First-principles data

crystal, space group, theory, volume [Å³/atom], lab value
Ti8Ta, I4/mmm, r2SCAN, 17.4, -
Ti2SiP3, "P-4m2, No. 115", r2SCAN, 14.3, -
CeH2CP2O6, "C2/m, No. 12", r2SCAN+U, 11.8, "volume 12.24 Å³/atom (296 K, diffraction)"
CoAu5Zn6, "C2/m, No. 12", r2SCAN, 15.1, -
Ba6Sn2Ge, "P-62m, No. 189", r2SCAN, 42.3, -
Cs3RbCo2Cl8, "P-3m1, No. 164", r2SCAN+U+rVV10, 33.9, -
LaPd2SbP, "P4/nmm, No. 129", r2SCAN, 20.5, -
La2YCo2B2N3, "I4/mmm, No. 139", r2SCAN, 13.2, -
Lu5Ir3, P63/mcm, r2SCAN, 21.6, -
ScCoPdIn, "F-43m, No. 216", r2SCAN, 16.5, -
Ba8Au2In3, "Cmmm, No. 65", r2SCAN, 41.6, -
Mn4Ni15Si, P4/mmm, r2SCAN, 11.0, -
Zr3Ni5, "Cmcm, No. 63", r2SCAN, 14.8, -
Mg3PdGa2Al3, "P-62m, No. 189", r2SCAN, 17.7, -
Ti2TaNb2B6, "Cmmm, No. 65", r2SCAN, 10.4, -
Y2Cu3Si, "Pmm2, No. 25", r2SCAN, 18.4, -